crystal & symmetry & system & functional & remark & result & experimental value \\
\hline
trigonal strontium calcium arsenide SrCa$_2$As$_2$ & P$\bar{3}$m1 & - & r2SCAN & - & density 3.435 g/cm³; mean distance to the nearest neighbour 2.994 Å; lattice constant a 4.817 Å; lattice constant c 7.640 Å; mean distance from the As site to its 7 nearest neighbours 3.119 Å & - \\
SnSiAs2 & I-42d & - & HSE06 & - & energy of formation 0.11 eV per atom & - \\
CuInAl3GaO8 & R3m & -1.5% biaxial strain in the (0001) plane & PBEsol & - & volume 10.0 Å³ per atom & - \\
rhombohedral ordered Mg$_{0.5}$Cd$_{0.5}$O & R3m & (0001) plane strained biaxially by +3.6% & r2SCAN & - & lowest optical phonon at the zone centre (negative if imaginary) 101.3 cm⁻¹; mean lattice thermal conductivity at 300 K 19.95 W/(m K); lattice thermal conductivity across the c axis at 300 K 22.65 W/(m K); mean lattice thermal conductivity at 300 K with a single isotope of each element 21.21 W/(m K) & - \\
SnO2 & Pbca & - & HSE06 & - & volume 10.8 Å³ per atom & SnO2 (P42/mnm): volume 11.92 Å³/atom (diffraction) \\
SrMgGaAl2 & Imm2 & - & PBEsol & - & resistivity at 300 K 15.9 μΩ cm & - \\
tetragonal ordered Rb$_{0.5}$Li$_{0.5}$Cl & P4/nmm & - & PBEsol+D3(BJ) & doubtful & hole mass (harmonic mean over directions) 1.059 m_e & - \\
tetragonal zirconium nickel copper silicide ZrNiCuSi$_2$ & I$\bar{4}$m2 & -2.4% [100] uniaxial strain & PBEsol & - & density of states within about 0.2 eV of the Fermi level 0.287 states/eV per atom; energy relative to the unstrained cell 4.792 meV/atom; uniaxial stress, positive in tension -4.577 GPa & - \\
monoclinic ordered PbHf$_{0.5}$Ti$_{0.5}$O$_3$ & Cm & - & PBEsol & - & hole mass (harmonic mean over directions) 1.166 m_e; shear modulus (Hill average) 49.69 GPa; Young's modulus (Hill average) 130.7 GPa; highest zone-centre vibration of the computed cell 794.2 cm⁻¹; energy of mixing from PbHfO3 and PbTiO3 in the Ima2 structure 4.868 meV/atom; Poisson's ratio (Hill average) 0.315 & - \\
orthorhombic W-Ru compound W$_5$Ru$_3$ & Cmmm & - & PBEsol & - & elastic Debye temperature 368.6 K & - \\
Cs5H3F2 & C2/m & +2.4% biaxial strain in the (001) plane & PET-MAD-S 1.6 (machine-learned potential) & - & energy relative to the unstrained cell 2.819 meV/atom; mean in-plane stress, positive in tension 0.570 GPa & - \\
L11 PtCu & R-3m & at 9 GPa & MEAM (force field) & without LO-TO splitting & top optical phonon 199 cm⁻¹ & - \\
V2Os3 & I4/mmm & - & PBEsol & without LO-TO splitting & top optical phonon 250 cm⁻¹ & - \\
rhombohedral manganese cadmium selenide MnCdSe$_2$ & R$\bar{3}$m & - & MACE-MPA-0 (machine-learned potential) & doubtful: it relaxed to a cell whose proportions differ from the given one's by over 8% & volume 24.4 Å³ per atom & - \\
orthorhombic ordered MgSn$_{0.5}$Ge$_{0.5}$N$_2$ & Pmn2$_1$ & - & r²SCAN+D3(BJ)-ATM & - & mean electron mass 0.20 electron masses & - \\
tetragonal AgCu$_2$PTe$_4$ & I$\bar{4}$2m & - & PET-MAD-S 1.6 (machine-learned potential) & - & energy of formation -0.05 eV per atom & - \\